At the MACE-MPA-0 (machine-learned potential) level, B2 ZrRu shows a V/N of 17.6 A^3/atom. Measurements on ZrRu (Pm-3m) find a volume of 17.16 Å³/atom (diffraction).
At the GGA-PBEsol level, silicon-I shows a V/N of 20.1 A^3/atom. In the lab, it shows a volume of 20.02 Å³/atom (298 K, diffraction).
According to PET-OMAD-S (machine-learned potential), fluorite cadmium fluoride has a V/N of 13.1 A^3/atom. In the lab, CdF2 (Fm-3m) shows a volume of 13.03 Å³/atom (diffraction).
According to PBE+D3(BJ), HfSeTe (P3m1) has a V/N of 26.4 A^3/atom.
According to GGA-PBE, EuLu3Hg2Cd2 (P-4m2) has a V/N of 25.8 A^3/atom.
According to MACE-MPA-0 (machine-learned potential), CoNi2Cu3 (Pmmm) has a V/N of 11.4 A^3/atom.
At the non-SCC DFTB (tight binding) level, CSi2N4 (P2_1/m) shows a V/N of 9.0 A^3/atom.
At the GGA-PBEsol level, Li6SbAs (Amm2) shows a V/N of 17.7 A^3/atom.